crystal & space group & system & theory & remark & result & measured \\
\hline
tetragonal In$_4$TiSc$_3$ & I4/mmm & on the lattice of LuSc3In4 & DFT (PBEsol) & - & calculated band gap 0.0 eV & - \\
cubic AlCuNiTi & F-43m & +1% biaxial strain in the (001) plane & EAM (force field) & - & cell volume per atom 14 Å³ per atom & - \\
cubic Ca$_4$O$_3$ & P-43m & - & DFT-LDA & - & calculated smallest valence-to-conduction band gap at the same k-point 0.937 eV & - \\
orthorhombic CuTi & Cmmm & - & HSE06 hybrid DFT & - & calculated band gap 0.0 eV & - \\
rhombohedral AlB$_4$P$_3$As$_2$ & R3m & at 1.5 GPa & DFT (PBEsol) & without LO-TO splitting & top zone-centre optical mode 768 cm^-1 & - \\
orthorhombic SrO$_2$ & Cmcm & on the lattice of CaO2 & DFT (PBEsol) & without LO-TO splitting & top zone-centre optical mode 934 cm^-1 & unstrained SrO2 (I4/mmm): highest zone-centre phonon = 865 cm⁻¹ (powder, Raman) \\
EuPdGe3 & I4mm & - & N12 & - & largest local magnetic moment (spin contribution) 6.590 Bohr magnetons & - \\
trigonal Zr$_4$Si$_2$CN & P-3m1 & -0.75% biaxial strain in the (0001) plane & DFT (PBEsol) & - & near-Fermi-level density of states (DOS, window half-width ≈ 0.2 eV) 0.345 states/eV per atom; total energy per atom referenced to zero strain 1.446 meV/atom; avg. in-plane stress (+ = tension) -2.063 GPa & - \\
low-pressure Mg$_3$BN$_3$ & - & +1.5% uniaxial strain along [1-100] & r2SCAN meta-GGA & without LO-TO splitting & top zone-centre optical mode 1846 cm^-1 & - \\
monoclinic AuGeTe$_4$ & C2/m & +2.4% biaxial strain in the (010) plane, other dimensions held & rev-vdW-DF2 & - & near-Fermi-level density of states (DOS, window half-width ≈ 0.2 eV) 0.587 states/eV per atom; total energy per atom referenced to zero strain 10.09 meV/atom; avg. in-plane stress (+ = tension) 2.131 GPa & - \\
rhombohedral Al$_2$GaIn$_2$Sb$_5$ & R3m & at 0.5 GPa & r2SCAN meta-GGA & - & calculated band gap 0.2 eV & - \\
rhombohedral AuYSe$_2$ & R-3m & - & EV93 & - & conduction-band effective mass 0.34 m_0 & - \\
Ag2ZnSnS2Te2 & Fmm2 & - & DFT (PBEsol) & - & minimum optical phonon frequency ω$_{min}$ at the Γ point (imaginary modes negative) 31.25 cm^-1 & - \\
tetragonal HfCo$_2$Si$_2$ & I4/mmm & at 2 GPa & DFT-LDA & - & near-Fermi-level density of states (DOS, window half-width ≈ 0.2 eV) 0.473 states/eV per atom & - \\
orthorhombic AlIn$_5$P$_6$ & Pmm2 & - & r2SCAN0 & - & calculated band gap 2.6 eV & - \\
rhombohedral Si$_5$CGe$_4$ & R3m & - & r2SCAN+SOC & - & near-Fermi-level density of states (DOS, window half-width ≈ 0.2 eV) 0.050 states/eV per atom & - \\